DFT results

ReSeO6 in P6/mmm, hexagonal, at 1.5 GPa by SevenNet-l3i5 (machine-learned potential) → cell volume per atom 14.0 Å³/atom
Sc2InAl3N6 in Amm2, orthorhombic, biaxially strained by -2% in the (001) plane by PET-OMAD-S (machine-learned potential) → cell volume per atom 9.9 Å³/atom
SiSe2 in Pa-3 by DFT-r2SCAN → cell volume per atom 19.5 Å³/atom [measured: SiSe2 (Ibam): volume 28.25 Å³/atom (diffraction)]
anatase titanium dioxide, biaxially strained by -3% in the (001) plane by DFT-PBEsol → cell volume per atom 11.2 Å³/atom [measured: unstrained TiO2 (I41/amd): volume 11.37 Å³/atom (298 K, diffraction)]
ordered MoS0.5Se1.5 in P-6m2, hexagonal, biaxially strained by -0.75% in the (0001) plane by PBE+D3(BJ) → cell volume per atom 18.9 Å³/atom
Rb2Ni3S4 in Fmmm, orthorhombic, [010] axis strained uniaxially by -0.75% by PET-OMat-S+D3(BJ) (machine-learned potential) → cell volume per atom 21.2 Å³/atom
Cs4HFCl2 in Cmmm, orthorhombic by SevenNet-0 (machine-learned potential) → cell volume per atom 35.6 Å³/atom
rock-salt cesium chloride, at 1 GPa by DFT-PBE → cell volume per atom 42.0 Å³/atom [measured: CsCl (Fm-3m) at ambient pressure: volume 43.24 Å³/atom (diffraction)]